Computed values

formula	space group	case	theory	volume per atom [Å³ per atom]	measured
C10H6N2O4	P-1	at 3 GPa	rVV10	8.7	C10H6N2O4 (P-1) at ambient pressure: volume = 10.78 Å³/atom (diffraction)